First-principles data

Calculations on GeBi₄Te₇ [P3̄m1] with GLLB-SC yield a calculated minimum vertical band gap of 0.795 eV. In experiments on GeBi4Te7 (P-3m1), the band gap is 0.21 eV (powder, temperature dependence of resistivity in the intrinsic region).
With LDA, we obtain for VSiC₂ [P6₃mc] (-2.25% uniaxial strain along [1-100]) an average DOS within approximately ±0.2 eV of the Fermi level of 0.516 states/eV per atom.